- HfTa2C2 (space group Immm), neutral Ta vacancy, 35-atom cell, from the pure elements: HSE06 (remark: doubtful: it includes the strain energy of another functional's geometry) E_f 5.11 eV
- GeSe (space group R-3m), sheet, 3 layers: MVS (remark: doubtful) electron affinity χ 3.43 eV [experiment: GeSe (Pnma): electron affinity = 4.27 eV (ionisation energy less the band gap)]